Calculated properties

At the rVV10 level, monoclinic PdPtSi₂ in #11 (remark: doubtful: it includes the strain energy of another functional's geometry) shows a heat of formation of -0.47 eV per atom.

At the PBEsol level, orthorhombic Al₂TiO₅ (dialuminium titanium pentaoxide) in #36 (+1% uniaxial strain parallel to [010]) shows a ΔE vs. the undeformed cell of 0.769 meV atom⁻¹ and a uniaxial tensile stress (negative in compression) of 2.662 GPa.

According to PBEsol, trigonal C₅Si in #156 ((0001) plane strained biaxially by +1.5%) has a frequency of the lowest Γ-point optical mode (negative values denote imaginary frequencies) of 278.8 cm-1, a one-third of the trace of the high-frequency dielectric tensor of 6.938, a polarization-averaged long-wavelength refractive index of 2.634 and a birefringence (n_e − n_o) of -0.054.

According to WC, orthorhombic AlScYN₃ in #44 (remark: doubtful: it includes the strain energy of another functional's geometry) has a heat of formation of -1.84 eV per atom.

At the MACE-MPA-0+D3(BJ) (machine-learned potential) level, tetragonal Ti₂PbSrO₆ in #123 ((001) plane strained biaxially by +1%) shows a ΔE vs. the undeformed cell of 2.581 meV atom⁻¹ and an average in-plane normal stress (+ tensile, − compressive) of 3.322 GPa.

At the GW (G₀W₀@PBEsol) level, W2S3Se in P3m1 shows a calculated E_g (direct) of 1.903 eV.

According to GFN1-xTB (tight binding), hcp elemental ruthenium in #194 ((101̄0) plane strained biaxially by +1.5%) has a frequency of the lowest Γ-point optical mode (negative values denote imaginary frequencies) of 142.5 cm-1.

According to LAK, orthorhombic BaSi (barium monosilicide) in #63 has a near-Fermi-level density of states (DOS, window half-width ≈ 0.2 eV) of 0.211 states/eV per atom and a ⟨v_F⟩ of 3.026 10⁵ m/s.

At the PBEsol level, monoclinic K₂SbNbO₆ in #6 (+4.5% shear deformation between [100] and [010]) (remark: doubtful: it relaxed to a cell whose proportions differ from the given one's by over 8%) shows a calculated electronic band gap of 0.61 eV.

According to PBEsol, Cs2LiLaCl6 in Fm-3m (on the lattice of Cs2LiYCl6) (remark: doubtful) has an electron effective mass m* of 2.34 mₑ.

According to SevenNet-0 (machine-learned potential), In3AlN4 in R3m (-2% biaxial strain in the (10-10) plane) has a volume per atom of 14.4 A^3/atom.

At the WC level, ScAl3N4 in Pm-3m shows a calculated electronic band gap of 1.96 eV.

Measurements on unstrained BaFBr (P4/nmm) find an optical gap of 7.6 eV (excitation spectrum threshold). According to LDA, BaFBr in P4/nmm (on the lattice of BaFCl) has a calculated electronic band gap of 4.49 eV.

According to PBE, Sc2SnO5 in Pnma has a hole effective mass (harmonic mean over directions) of 3.947 mₑ.

At the r²SCAN level, tetragonal Hf₂LaKO₆ in #123 shows a polycrystalline shear modulus in the Voigt-Reuss-Hill approximation of 101.6 GPa, a Young's modulus E in the Hill approximation of 257.2 GPa, a single-crystal elastic constant C11 of 349.9 GPa, a single-crystal elastic constant C12 of 76.30 GPa and a single-crystal elastic constant C13 of 105.2 GPa.

At the r²SCAN+rVV10 level, tetragonal AgO₄I in #121 ((001) plane strained biaxially by +2%) shows a calculated E_g (direct) of 0.878 eV.

According to optB86b-vdW, Si2CGe in R3m has a volume per atom of 15.2 A^3/atom.

When ZnS (F-43m) is measured, the formation enthalpy is -206.1 kJ/mol. According to PBEsol, wurtzite ZnS in P63mc (remark: doubtful) has a heat of formation of -0.81 eV per atom.

At the PBE+D2 level, wurtzite gallium monophosphide shows a frequency of the lowest Γ-point optical mode (negative values denote imaginary frequencies) of 70.33 cm-1.

According to rVV10, hexagonal MoZrS₄ in #187 has a heat of formation of -1.14 eV per atom.

Measurements on unstrained PdCu3 (Fm-3m) find a band gap of 0 eV (a metal, no gap). At the PBEsol level, L12 PdCu3 in Pm-3m (-4.5% biaxial strain in the (001) plane, other dimensions held) shows a calculated electronic band gap of 0.00 eV.

At the PBE level, Mn2NiPd in P4/mmm shows a total magnetic moment per atom of 0.00 μB per atom.

According to PET-OMAD-S (machine-learned potential), orthorhombic Cd₃Au₂Ni₃ in #47 ((001) plane strained biaxially by +0.8%) (remark: without LO-TO splitting) has a highest optical phonon frequency at Γ of 204 cm-1.

According to LAK, hexagonal GeC (germanium carbide) in #194 (remark: doubtful: it includes the strain energy of another functional's geometry) has a heat of formation of 1.51 eV per atom.